Pt2MnSi (Pmmm) | r²SCAN | computed band-gap energy: 0.0 eV
Sr6ScAl(BO3)6 (R-3) | HSE | computed band-gap energy: 6.9 eV
Ca2Ga6O11 (Pnnm) | PBE0 | computed band-gap energy: 5.2 eV
Ba3In2O6 (I4/mmm) | r2SCANh | computed band-gap energy: 2.0 eV [lab value: band gap 2.8 eV (tetragonal, powder)]
GaGeSe (R-3m) | HSE | computed band-gap energy: 1.0 eV
ErHSe (P-6m2) | r2SCAN+rVV10 (remark: 4f levels left out) | computed band-gap energy: 2.0 eV
Zr3GeSi (Cmmm) | r2SCAN+rVV10 | computed band-gap energy: 0.0 eV
BiZnO3 (R3) | HSE | computed band-gap energy: 1.5 eV